Simulation summary

Q: What does HSE give for ZnBa₂TeO₆ (R-3m, rhombohedral)?
A: The calculated Eg^dir is 4.03 eV.

Task: estimate the HSE result for BaCu2O(AsO4) (P212121).
Answer: calculated Eg^dir 3.12 eV

Task: estimate the r²SCANh result for calcium lutetium oxide (CaLu₂O₄) (Fd-3m, cubic).
Answer: calculated Eg^dir 5.23 eV, ρ_calc 7.21 g/cc and formation energy ΔEcp relative to the most competing phases 37 meV per atom
Experiment gives CaLu2O4 (CaFe2O4 type, Pnma) a density of 8.09 g/cm³ (single crystal, X-ray diffraction).

Q: What does HSE give for SnGeO₃ (R-3, rhombohedral)?
A: The calculated Eg^dir is 4.04 eV and the calculated fundamental gap including spin–orbit effects is 3.28 eV.

Task: estimate the HSE result for Ba4Sr3Y5Al3SiO18N2 (Pm).
Answer: calculated Eg^dir 3.84 eV and calculated fundamental gap including spin–orbit effects 3.84 eV

Q: What does HSE give for CdSe₂O₅ (C2/c, monoclinic)?
A: The calculated Eg^dir is 4.71 eV and the calculated fundamental gap including spin–orbit effects is 4.59 eV.

Q: What does HSE give for Y₄N₂Po₃ (C2/m, monoclinic)?
A: The calculated Eg^dir is 1.20 eV and the calculated fundamental gap including spin–orbit effects is 0.23 eV.

Task: estimate the HSE result for CaSrNCl (Imma, orthorhombic).
Answer: calculated Eg^dir 2.45 eV

Q: What does HSE give for calcium thorium nitride (CaThN₂) (R-3m, rhombohedral)?
A: The calculated Eg^dir is 2.24 eV.

Task: estimate the HSE06+D3 result for GeSi₃C₄ (Pmn2₁, orthorhombic).
Answer: calculated Eg^dir 3.46 eV, calculated fundamental gap including spin–orbit effects 3.19 eV, ρ_calc 4.08 g/cc and formation energy ΔEcp relative to the most competing phases 83 meV per atom

Task: estimate the HSE result for gallium oxide (GaO) (Imm2, orthorhombic).
Answer: calculated Eg^dir 2.84 eV and calculated fundamental gap including spin–orbit effects 2.82 eV

Q: What does HSE give for lithium dysprosium telluride (LiDyTe₂) (R-3m, rhombohedral) (remark: 4f levels left out)?
A: The calculated Eg^dir is 2.91 eV and the calculated fundamental gap including spin–orbit effects is 1.24 eV.

Q: What does HSE give for Ba₄Sr₃O₁₂ (I4/mmm, tetragonal)?
A: The calculated Eg^dir is 3.05 eV, the calculated fundamental gap including spin–orbit effects is 2.48 eV, the ρ_calc is 5.30 g/cc and the formation energy ΔEcp relative to the most competing phases is 90 meV per atom.

Task: estimate the HSE result for Al₂TeO₆ (P4₂/mnm, tetragonal).
Answer: calculated Eg^dir 4.24 eV

Task: estimate the HSE result for lithium barium magnesium telluride (Li₂BaMgTe₃) (C2/m, monoclinic).
Answer: calculated Eg^dir 3.14 eV and calculated fundamental gap including spin–orbit effects 2.73 eV

Q: What does HSE give for Na3NbS4 (P-421c)?
A: The calculated Eg^dir is 2.71 eV and the calculated fundamental gap including spin–orbit effects is 2.70 eV.

Q: What does HSE give for GaAlTe3 (Cm)?
A: The calculated Eg^dir is 1.26 eV, the calculated fundamental gap including spin–orbit effects is 1.03 eV, the ρ_calc is 4.90 g/cc and the formation energy ΔEcp relative to the most competing phases is 19 meV per atom.

Q: What does HSE give for Ag2HgSnS4 (I-4)?
A: The calculated Eg^dir is 1.09 eV and the calculated fundamental gap including spin–orbit effects is 1.08 eV.
In the lab, Ag2HgSnS4 (orthorhombic) shows a band gap of 1.45 eV (77 K). In the lab, Ag2HgSnS4 (wurtzite-stannite, Pmn21) shows a band gap of 1.32 eV.

Task: estimate the HSE result for GaCuGeS₄ (I-4, tetragonal).
Answer: calculated Eg^dir 2.16 eV, calculated fundamental gap including spin–orbit effects 2.15 eV, ρ_calc 3.89 g/cc and formation energy ΔEcp relative to the most competing phases 33 meV per atom
Experiment gives GaCuGeS4 (tetragonal) a density of 3.88 g/cm³ (calculated from lattice parameters, X-ray).

Task: estimate the HSE result for sulvanite-type VCu₃Te₄.
Answer: calculated Eg^dir 1.35 eV and calculated fundamental gap including spin–orbit effects 1.05 eV

Q: What does HSE give for rubidium holmium iodide (Rb₃Ho₂I₉) (P6₃/m, hexagonal) (remark: 4f levels left out)?
A: The calculated Eg^dir is 3.91 eV.

Task: estimate the HSE result for Ba2CdHfO5 (Pmma).
Answer: calculated Eg^dir 3.02 eV

Q: What does HSE give for lead nickel oxide (PbNiO₃) (Pnma, orthorhombic)?
A: The calculated Eg^dir is 0.56 eV, the ρ_calc is 9.28 g/cc and the formation energy ΔEcp relative to the most competing phases is 34 meV per atom.

Task: estimate the HSE result for V₇Li₂Si₄S₁₆ (P1, triclinic).
Answer: calculated Eg^dir 2.61 eV

Task: estimate the HSE result for magnesium zinc oxide (MgZn₅O₆) (P31m, trigonal).
Answer: calculated Eg^dir 2.94 eV

Q: What does HSE give for SnS2 (I-42d)?
A: The calculated Eg^dir is 2.79 eV and the calculated fundamental gap including spin–orbit effects is 2.78 eV.
Experimentally, SnS2 (CdI2 type (C6), P-3m1) has a smallest direct gap of 2.88 eV (direct transition, optical absorption). Experimentally, SnS2 (P-3m1) has a band gap of 2.2 eV (298 K, direct).

Task: estimate the HSE result for barium indium oxide (Ba₂In₂O₅) (Ima2, orthorhombic).
Answer: calculated Eg^dir 2.19 eV and calculated fundamental gap including spin–orbit effects 2.19 eV
In the lab, it shows an optical gap of 2.94 eV (at an unstated temperature, by diffuse reflectance spectroscopy, on a polycrystal).

Task: estimate the HSE result for ThSr₂Ge₄O₁₂ (P4/nbm, tetragonal).
Answer: calculated Eg^dir 5.23 eV and calculated fundamental gap including spin–orbit effects 5.23 eV

Q: What does HSE give for InCd₃AgTeSe₄ (Cm, monoclinic)?
A: The calculated Eg^dir is 1.04 eV and the calculated fundamental gap including spin–orbit effects is 0.97 eV.

Q: What does HSE give for K2BiInS4 (P2/c)?
A: The calculated Eg^dir is 3.03 eV and the calculated fundamental gap including spin–orbit effects is 2.15 eV.

Q: What does HSE give for Mg2CdO3 (P-3m1)?
A: The calculated Eg^dir is 3.83 eV.

Q: What does HSE give for calcium rhodium oxide (CaRhO₃) (I4/m, tetragonal)?
A: The calculated Eg^dir is 0.71 eV, the ρ_calc is 5.50 g/cc and the formation energy ΔEcp relative to the most competing phases is 19 meV per atom.